DFT results

Compound, Space group, System, Functional, Remark, Result, expt.
Ni Σ5(310) with B, -, -, VASP (PBEsol), -, boundary energy 0.050 J/m²; segregation energy -1.64 eV per solute; embrittling potency -0.762 eV per solute; segregation energy of the least bound solute -1.64 eV, -
simple hexagonal Sn, -, no spin, DFT (PBE), -, volume 28 Å³/atom, "Sn (I41/amd): volume = 27.06 Å³/atom (298 K, diffraction)"
h⁺ in SnO2 (rutile) at +1% and −3% strain, -, -, our DFT code (PBEsol+U), -, self-trapping energy 0.931 eV; hopping barrier 0.489 eV; optical depth 2.42 eV, -
F1 I1 Sr1, P4/nmm, -, r2SCAN+rVV10, no self-trapped carrier was found, electron self-trapping energy 0.00 eV, -
PdCd, P4/mmm, (101) surface, r2SCAN meta-GGA, -, surface energy 1.1 J/m2, -
calcite-type ScBO3, -, -, GW (G₀W₀@r2SCAN), -, computed band gap 7.6 eV, -
Al1 Li1 O4 Si1, Imma, -, r2SCAN meta-GGA, -, computed least direct gap 6.49 eV, -
Ba2Pt2Cu, Cmce, (010) surface, r2SCAN meta-GGA, -, surface energy 0.5 J/m2, -